When MoCo3Si2 (P4/mmm) (using the MoRu3Si2 cell parameters) is calculated with DFT (r2SCAN), the magnetic moment per atom is 0.46 μB/atom.
When SrCrF6 (R-3m) is calculated with DFT-LDA, the magnetic moment per atom is 0.25 μB/atom.
When Nb2RuIrO8 (Imm2) is calculated with r2SCAN+SOC, the magnetic moment per atom is 0.08 μB/atom.
We ran BEEF-vdW on UPSe (P4/nmm) and found that its magnetic moment per atom is 0.80 μB/atom. Experiment gives UPSe (I4/mmm) a saturation moment per atom of 0.3433 μB (5 K, spontaneous moment from easy-axis magnetisation).
When ZrIrCo4 (F-43m) (+1.5% uniaxial strain along [001], other dimensions held) is calculated with BLYP, the magnetic moment per atom is 1.00 μB/atom.
We ran hybrid DFT (HSE06) on KNaMnCl6 (C2) (spins up-up-down) and found that its magnetic moment per atom is 0.11 μB/atom.
When Fe3Ir2PdNi6 (Pmm2) (+2.4% (001) biaxial strain) is calculated with DFT (r2SCAN), the magnetic moment per atom is 1.26 μB/atom.
We ran r2SCAN+rVV10 on Mn2Zn5Ga (Pbam) and found that its magnetic moment per atom is 0.76 μB/atom.
When FeCo4Pt (P6/mmm) is calculated with r2SCAN+rVV10, the magnetic moment per atom is 1.79 μB/atom.
We ran EV93 on Ca5MnSe6 (C2/m) and found that its magnetic moment per atom is 0.42 μB/atom.
We ran DFT (PBEsol) on NiPtAl2 (P4/mmm) (on the lattice of RhPtAl2) and found that its magnetic moment per atom is 0.00 μB/atom.
When HfFe2 (Fd-3m) is calculated with DFT (PBEsol), the magnetic moment per atom is 1.01 μB/atom. When it is measured, the saturation moment per atom is 1.12 μB (4.2 K, saturation magnetization).
We ran MVS on iron carbide (R-3c) and found that its magnetic moment per atom is 1.78 μB/atom. Measurements on Fe3C (cementite, Pnma) find a saturation moment per atom of 1.2 μB (291 K, average per Fe atom at 18 C).
We ran DFT (r2SCAN) on plutonium monosulfide (P63/mmc) (starting prototype: NiAs) and found that its magnetic moment per atom is 2.97 μB/atom.
We ran LDA+U on Cs2LiCrBr6 (P-3m1) (all spins aligned parallel) and found that its magnetic moment per atom is 0.30 μB/atom.
We ran DFT (r2SCAN) on ZrScFe7 (Cm) and found that its magnetic moment per atom is 1.73 μB/atom.